Computed values

chalcopyrite-type zinc tin antimonide, uniaxial [001] strain of +0.8% by BLYP+D3 => volume 33.2 Å³ per atom
ordered Mg0.5Zn0.5O in Pm, +2.25% shear, axes [001] and [010] by HSE06@PBE => calculated smallest direct gap 3.435 eV [observed: Mg0.5Zn0.5O (alloy, P63mc): band gap 4.5 eV (film)]
Co3Nb2O8 in C2/c by r2SCAN => net magnetic moment 0.00 μB per atom
CrGaHf9Mo3 in P6_3/mmc by PBE => largest spin moment on one atom 0.000 μB